Calculated properties

Crystal	Symmetry	Case	Method	Remark	Result	measured
Ag1 Gd1 Mg1	No. 189	(10-10) surface, thickness t = 13.2 Å	r2SCAN meta-GGA	not the ground state; doubtful: the result may have an error that comes from the set-up or the analysis	largest spin moment on one atom 7.547 μB	-
Cl2 O2 Os1	-	fluorine substitutional on chlorine (F$_\text{Cl}$) in a sheet, substituted fraction x = 1/8	HSE06 hybrid DFT	doubtful	largest spin moment on one atom 1.028 μB	-
Al3 Co1 Ni2 Ru2	No. 160	(11-20) surface, thickness t = 10.2 Å	HSE06 hybrid DFT	-	largest spin moment on one atom 2.396 μB	-
double perovskite Sr$_2$CuOsO$_6$	-	(100) surface, thickness t = 8.0 Å	HSE06 hybrid DFT	-	largest spin moment on one atom 0.675 μB	-
TiMn2O6	P-31m	(10-10) surface, 16.5 Å film	r2SCAN meta-GGA	not the ground state	largest spin moment on one atom 2.575 μB	-
Cl4 Cs2 O2 Pu1	No. 12	(001) surface, thickness t = 5.9 Å	LDA+U	-	largest spin moment on one atom 1.723 μB	-
Fe1 I1 Na1 O6	No. 149	(11-20) surface, thickness t = 10.0 Å	r2SCAN meta-GGA	-	largest spin moment on one atom 3.401 μB	-
Cu1 Fe1 O3	No. 148	(0001) surface, thickness t = 4.5 Å	PBEsol+SOC	not the ground state	largest spin moment on one atom 1.967 μB; largest orbital moment on one atom, in size 0.061 μB	-
CsCoF3	P63/mmc	(11-20) surface, 9.3 Å film	r2SCAN meta-GGA	-	largest spin moment on one atom 2.678 μB	-
rutile GeO2	P42/mnm	Mo substituting for Ge, 1 in 16	SCAN+rVV10	doubtful: differences from other cells or methods may come from unequal k-meshes, smearings or other settings	largest spin moment on one atom 1.649 μB	-
Cr1 Ni6 Sn1	No. 123	manganese substitutional on chromium (Mn$_\text{Cr}$), substituted fraction x = 1/4	r²SCAN+rVV10	-	largest spin moment on one atom 3.685 μB	-
Ca1 Cr1 Mo1 O6	No. 8	-	HSE06 hybrid DFT	-	largest spin moment on one atom 1.885 μB	-
As2 Fe1 Li1 O7	No. 5	-	AM05	-	largest spin moment on one atom 3.951 μB	ordered moment 4.28 μB (for Fe, incommensurate spiral structure, neutron powder diffraction)
Ca1 Mg2 Mn1 Se4	No. 69	-	SCAN+rVV10	-	largest spin moment on one atom 4.402 μB	-
Nb1 O4 V1	No. 12	(110) surface, thickness t = 7.3 Å	HSE06 hybrid DFT	-	largest spin moment on one atom 1.618 μB	-
Ge1 Ni1 O3	No. 148	(0001) surface, thickness t = 18.2 Å	N12	-	largest spin moment on one atom 1.518 μB	-
Mg4 Mn1 S1 Te4	No. 82	(100) surface, thickness t = 19.7 Å	DFT (PBEsol)	-	largest spin moment on one atom 4.267 μB	-
As2 Ga1 In3 P2	No. 115	neutral gallium-on-arsenic antisite defect (Ga$_\text{As}$) (site 3 of 3), 32-atom host supercell	DFT-LDA	-	largest spin moment on one atom 0.000 μB	-
TaMo2CrN2	P4mm	Nb substituting for Ta, 1 in 4	HSE06 hybrid DFT	doubtful	largest spin moment on one atom 2.455 μB	-
I6 Mn1 Sb1 Tl1	No. 149	(11-20) surface, thickness t = 15.0 Å	DFT (PBEsol)	-	largest spin moment on one atom 4.425 μB	-
F3 In1 Mn1	No. 2	-	DFT (PBEsol)	not the ground state; doubtful: it relaxed to a cell whose proportions differ from the given one's by over 8%	largest spin moment on one atom 4.265 μB	-
Mg2 Mn1 O6 Pb1	No. 146	-	r2SCAN meta-GGA	-	largest spin moment on one atom 2.656 μB	-
Mn2GeI6	P-31m	sheet, 2 layers	SCAN+rVV10	not the ground state	largest spin moment on one atom 4.469 μB	-
rhombohedral CrCl$_3$	No. 148	-	vdW-DF-cx	-	largest spin moment on one atom 2.955 μB	ordered moment 2.86 μB (for Cr, at 5.5 K, by neutron diffraction, on a single crystal)